formula, symmetry, case, observed, functional, result
ordered Mg₀.₆Zn₀.₂Cd₀.₂, #44, at 1.5 GPa, -, r2SCAN meta-GGA, lattice parameter a 4.573 Å; b-axis length 7.854 Å; c 5.621 Å; mass density 4.124 g/cm³; mean NN distance 2.710 Å; shortest Mg–X distance (X in the first shell) 2.681 Å
V₃Cu, #65, -, -, r2SCAN meta-GGA, lattice parameter a 3.083 Å; b-axis length 3.900 Å; c 8.490 Å; mass density 7.039 g/cm³; mean NN distance 2.486 Å; shortest V–X distance (X in the first shell) 2.486 Å
BaZrN2, P4/nmm, at 4 GPa, "BaZrN2 (P4/nmm) at ambient pressure: a = 4.161, c = 8.392 Å (powder, diffraction)", r2SCAN meta-GGA, lattice parameter a 4.133 Å; c 8.258 Å; mass density 6.039 g/cm³; mean NN distance 2.207 Å; shortest N–X distance (X in the first shell) 1.979 Å; longest center-to-vertex distance in the N coordination polyhedron 2.192 Å
CoGe2, Fm-3m, -, CoGe2 (face-centered orthorhombic): density = 7.5 g/cm³, r2SCAN meta-GGA, lattice parameter a 5.597 Å; mass density 7.736 g/cm³; mean NN distance 2.424 Å; average bond length from Ge to its 4 closest atoms 2.424 Å
ordered Sb₂Se₂Te₀.₅S₀.₅, #10, -0.5% biaxial strain in the (001) plane, -, r2SCAN+D3(BJ), lattice parameter a 6.936 Å; b-axis length 4.023 Å; c 10.05 Å; mass density 5.840 g/cm³; mean NN distance 2.808 Å; shortest Te–X distance (X in the first shell) 3.039 Å
ZrS, P4/nmm, -, "a = 3.55, c = 6.31 Å (tetragonal)", r2SCAN meta-GGA, lattice parameter a 3.600 Å; c 5.554 Å; mass density 5.687 g/cm³; mean NN distance 2.622 Å; shortest S–X distance (X in the first shell) 2.622 Å; longest center-to-vertex distance in the S coordination polyhedron 2.865 Å
Pt2Mo-type MoNi₂, #71, -4.5% biaxial strain in the (001) plane, -, r2SCAN meta-GGA, lattice parameter a 2.480 Å; b-axis length 3.471 Å; c 7.991 Å; mass density 10.30 g/cm³; mean NN distance 2.468 Å; shortest Mo–X distance (X in the first shell) 2.480 Å
NiAs-type BaO, P63/mmc, -, "BaO (rock salt, Fm-3m): density = 5.992 g/cm³ (298 K, X-ray density)", r2SCAN meta-GGA, lattice parameter a 3.785 Å; c 6.615 Å; mass density 6.205 g/cm³; mean NN distance 2.740 Å; average bond length from Ba to its 6 closest atoms 2.740 Å
Ag2CdGeSe2Te2, C2, -1% uniaxial strain along [010], -, r2SCAN meta-GGA, lattice parameter a 13.82 Å; b-axis length 6.071 Å; c 6.133 Å; mass density 5.803 g/cm³; mean NN distance 2.548 Å; shortest Te–X distance (X in the first shell) 2.614 Å
ordered Hf₀.₅Ti₁.₅MoPt, #107, +1.2% biaxial strain in the (110) plane, -, r2SCAN meta-GGA, lattice parameter a 4.548 Å; c 12.71 Å; mass density 11.43 g/cm³; mean NN distance 2.743 Å; shortest Ti–X distance (X in the first shell) 2.704 Å; longest center-to-vertex distance in the Ti coordination polyhedron 3.309 Å
Ti₄C₅, #87, -, -, r2SCAN meta-GGA, lattice parameter a 6.912 Å; c 4.217 Å; mass density 4.146 g/cm³; mean NN distance 2.106 Å
ordered Mg₀.₇₅Zn₀.₂₅O, #221, -, -, r2SCAN meta-GGA, lattice parameter a 4.218 Å; mass density 4.475 g/cm³; mean NN distance 2.109 Å; shortest distance between zinc and a neighbouring atom 2.109 Å
WZ indium monoarsenide, -, -0.8% uniaxial strain along [0001], "unstrained InAs (F-43m): density = 5.68 g/cm³ (300 K); unstrained InAs (wurtzite, P63mc): a = 4.274 Å", r2SCAN meta-GGA, lattice parameter a 4.318 Å; c 7.026 Å; mass density 5.554 g/cm³; mean NN distance 2.641 Å; shortest As–X distance (X in the first shell) 2.641 Å; longest center-to-vertex distance in the As coordination polyhedron 2.642 Å
ordered Na₀.₅Li₀.₅BeAs, #164, -, -, DFT (PBEsol), lattice parameter a 3.781 Å; c 8.067 Å; mass density 3.288 g/cm³; mean NN distance 2.439 Å
ZrTa2AlC2, P63/mmc, -, -, r2SCAN meta-GGA, lattice parameter a 3.164 Å; c 19.27 Å; mass density 10.02 g/cm³; mean NN distance 2.310 Å
rhombohedral BaTiO3, R3m, -, "a = 5.655, c = 6.953 Å (diffraction); BaTiO3 (P4mm): density = 5.9 g/cm³", r2SCAN meta-GGA, lattice parameter a 5.677 Å; c 6.981 Å; mass density 5.962 g/cm³; mean NN distance 2.067 Å; shortest O–X distance (X in the first shell) 1.888 Å; longest center-to-vertex distance in the O coordination polyhedron 1.888 Å